DFT results

We ran HSE06 on SbO(PO4) (space group C2/c) and found that its computed direct gap Eg^dir is 4.90 eV.
When rhombohedral Bi2CaTe4 (space group #166) is calculated with HSE06, the computed direct gap Eg^dir is 1.42 eV.
When trigonal As2Be2Mg (space group #164) is calculated with HSE06, the computed direct gap Eg^dir is 3.15 eV.
When orthorhombic Ga2O6Sr3 (space group #36) is calculated with r2SCAN, the computed direct gap Eg^dir is 3.36 eV.
When rhombohedral ordered PbHf0.5Zr0.5O3 (space group #146) is calculated with HSE06, the computed direct gap Eg^dir is 4.08 eV.
We ran HSE06 on orthorhombic MgN2Si (space group #33) and found that its computed direct gap Eg^dir is 6.05 eV. Experimentally, MgN2Si (Pna21) has a smallest direct gap of 6.35 eV (film, optical transmittance).
When tetragonal CuGaSe4Si (space group #82) is calculated with HSE06, the computed direct gap Eg^dir is 2.66 eV, the ρ_calc is 4.80 g cm⁻³ and the energy relative to competing phases is 18 meV per atom. Measurements on CuGaSe4Si (tetragonal) find a density of 4.74 g/cm³.
When rhombohedral In2STe2 (space group #160) is calculated with HSE06, the computed direct gap Eg^dir is 1.35 eV.
When tetragonal BeHgS2 (space group #122) is calculated with HSE06, the computed direct gap Eg^dir is 2.49 eV and the computed Eg (with SOC) is 2.49 eV.
When rhombohedral MgSb2Te4 (space group #166) is calculated with HSE06, the computed direct gap Eg^dir is 0.57 eV.
When orthorhombic N5Ta3 is calculated with HSE06, the computed direct gap Eg^dir is 2.48 eV.
We ran HSE06 on rhombohedral AlSbTeZn (space group #160) and found that its computed direct gap Eg^dir is 2.00 eV, its computed Eg (with SOC) is 1.75 eV, its ρ_calc is 4.86 g cm⁻³ and its energy relative to competing phases is 11 meV per atom.